First-principles data

crystal	space group	case	method	bulk modulus B$_{0}$ [GPa]	lab value
BaBi2Pb	P4/mmm	-	BLYP	30	-
C1 Ge3 O8	C2, monoclinic	keeping the Si$_{3}$CO$_{8}$ lattice	GGA-PBEsol	46	-
Rh	Fm-3m	-	GGA-PBEsol	298	bulk modulus = 269 GPa
Pd1 Re1 S4	Imma, orthorhombic	-	PET-OMat-S (machine-learned potential)	38	-
Al1 As1 Ga2 Li2	P3m1, trigonal	-	PET-OMAD-S (machine-learned potential)	52	-
Cs3La3Si2Cl4	Cc	-	GGA-PBE	18	-
Ba1 Cd4 Si4 Sr1	Cm, monoclinic	-	PET-OMat-S (machine-learned potential)	50	-
iron	Fm-3m, cubic	-	SevenNet-l3i5 (machine-learned potential)	123	Fe (body-centered cubic, Im-3m): bulk modulus = 166.4 GPa (ultrasonic)
VCoSi2	P4/mmm	-	PET-OMat-S (machine-learned potential)	181	-
marcasite-type ruthenium diantimonide	Pnnm, orthorhombic	-	RPBE	110	-
Ag1 Cs2 F6 Y1	Fm-3m, cubic	-	GGA-PBEsol	43	-
Fe1 Na2 O4 V1	C2/m, monoclinic	-	SevenNet-0 (machine-learned potential)	102	-